First-principles data

BaSrSnTiO$_6$ [Pmmm, no. 47], ε_[001] = +0.5%, uniaxial; PBEsol; theoretical energy gap 2.61 eV
Cs$_4$SnGeBr$_{12}$ [R$\bar{3}$m, no. 166], shear strain of +1.12% between the [1$\bar{1}$00] and [0001] directions; HSE06@PBE; theoretical energy gap 2.02 eV
In$_5$NAs$_4$ [I$\bar{4}$m2, no. 119]; PBE0; theoretical energy gap 0.47 eV
ThCr2Si2-type BaPd$_2$As$_2$, fixed BaCu$_2$As$_2$ cell; PBE; theoretical energy gap 0.00 eV [experimental value: unstrained BaPd2As2 (I4/mmm): band gap 0 eV (a metal, no gap)]
Ge$_3$Br$_2$I$_4$ [P$\bar{3}$m1, no. 164], -2% (0001) biaxial strain; rSCAN; theoretical energy gap 1.38 eV
HfZrGeSiO$_8$ [I$\bar{4}$, no. 82], ε_[100] = +0.75%, uniaxial; HSE06@PBE; theoretical energy gap 6.07 eV
V$_2$NiS$_5$, 2D form; PBEsol; theoretical energy gap 0.00 eV
CsNaMnH$_6$ [F$\bar{4}$3m, no. 216]; HSE06 (remark: doubtful: the step to a band edge, which was taken from another method's bands, may not hold here); theoretical energy gap 4.37 eV